Computed values

* TiMo2NbTe7Se (Pm, #6): r2SCAN+rVV10 density of states within about 0.4 eV of the Fermi level 0.591 states/eV per atom, energy of mixing from TiMo2NbSe8 and TiMo2NbTe8 in the Pmm2 structure 12.68 meV/atom
* AgBrCl (Cm, #8), isolated sheet, 2 layers: rVV10 (remark: doubtful) work function 6.46 eV
* GeSbTe3, sulfur atom occupying a tellurium lattice site (next to 1 Ge and 2 Sb) in a sheet, 8.33% S: HISS (remark: doubtful) work function 5.41 eV
* Rb2PdF6 (Fm-3m, #225): PET-MAD-S 1.6 (machine-learned potential) volume 17.2 Å³ per atom; vs experiment: volume = 17.48 Å³/atom (diffraction)
* RaSrCdSb2 (Cmc21), (010) surface, 9.4 Å film: SCAN+rVV10 electron affinity 1.96 eV
* W4Mo3 (R3m, #160), neutral tungsten vacancy defect (next to 5 Mo and 3 W), 28-atom cell, Mo-rich: r2SCAN+SOC (remark: doubtful: it includes the strain energy of another functional's geometry) formation energy 3.38 eV
* SrCaSi4 (I-4m2, #119), (100) facet, 8.6 Å film: r2SCAN meta-GGA surface energy 0.84 J/m²
* CaPdAuAg (I-4m2, #119), copper atom occupying a gold lattice site, 1 in 8: r2SCAN meta-GGA substitution energy 1.15 eV
* MnCoPtGa, film with its surfaces parallel to the (110) planes, about 8 Å thick, with Ir for the outermost Co: r2SCAN meta-GGA work function 4.76 eV
* TaCo (Cmcm), (010) surface, 12.4 Å film: HISS density of states within about 0.2 eV of the Fermi level 0.473 states/eV per atom
* Bi5SbS3Te6 (Cm, #8), isolated sheet, 2 layers: HSE06+D3(BJ) electron effective mass 0.15 electron masses
* MgZn4S4Se (Imm2, #44), (100) facet, 3.9 Å film: HSE06 hybrid DFT ionization energy 6.59 eV
* V3Fe2 (P4/mmm, #123), (101) facet, 11.2 Å film: r2SCAN meta-GGA (remark: doubtful) surface energy 2.82 J/m²
* Sc5Bi4Te (I4/m): DFT (PBEsol) density of states within about 0.4 eV of the Fermi level 0.367 states/eV per atom
* CsSrBi (P4/nmm, #129), indium atom occupying a strontium lattice site, 1 in 8: HSE06 hybrid DFT largest spin moment on one atom 0.074 μB
* HfSn2PtSe8 (Cm, #8), isolated sheet, 2 layers: PET-OMAD-S+D3(BJ) (machine-learned potential) cleavage energy 0.66 J/m²